crystal & symmetry & method & volume per atom [Å³ per atom] & observed \\
\hline
chalcopyrite TlCuSe2 & - & revPBE+D3 & 25.3 & volume = 24.81 Å³/atom (diffraction) \\
A15 Cr3Ga & Pm-3n & HSEsol & 14.8 & volume = 12.58 Å³/atom (diffraction) \\
K3GdF6 & No. 14 & revPBE & 21.3 & - \\
thorium oxide selenide & No. 129 & PBEsol & 18.6 & volume = 18.88 Å³/atom (100 K, diffraction) \\